Simulation summary

[r2SCAN] ZrPS (P4/nmm), (100) surface, 3.6 Å film: work function = 4.8 eV
[WC] bismuth arsenide (BiAs3) (R-3m, #166), (0001) surface plane, 7.3-Å-thick slab (remark: doubtful): work function = 4.5 eV
[r2SCAN] Y5Ru4Ga (P4/mmm), (110) surface, 9.6 Å film: work function = 3.6 eV
[PBEsol] TiAl intermetallic (I41/amd, #141), (001) surface plane, 8.7-Å-thick slab: work function = 4.2 eV
[PBEsol] zirconium niobium carbide (Zr5NbC6) (C2/m, #12), (010) surface plane, 4.9-Å-thick slab: work function = 3.3 eV
[BEEF-vdW] NbVMn2 intermetallic, film, in (110) orientation,, roughly 10 Å in thickness, outermost Mn sites occupied by Re: work function = 5.0 eV
[r2SCAN+D3(BJ)] titanium zirconium molybdenum carbide (Ti2ZrMoC4) (R3m, #160), (11-20) surface plane, 4.7-Å-thick slab: work function = 3.9 eV
[r2SCAN] Sc6Sb5Se (C2/m), (010) surface, 18.3 Å film: work function = 4.2 eV
[PBEsol] SrAu2ZnGa intermetallic (I-4m2, #119), (100) surface plane, 8.6-Å-thick slab: work function = 3.6 eV
[MS0] IrRh2Pt intermetallic (R-3m, #166), (11-20) surface plane, 5.4-Å-thick slab: work function = 5.0 eV
[vdW-DF2] vanadium telluride (VTe2) (R3m, #160), free-standing 2D crystal, 4 ML: work function = 5.2 eV; vs observed: VTe2 (P-3m1): work function = 4.7 eV (film, 1 layer, (001) face, 300 K, synchrotron photoemission)
[LDA] Hf3Si2 (P4/mbm), (100) surface, 17.4 Å film: work function = 4.1 eV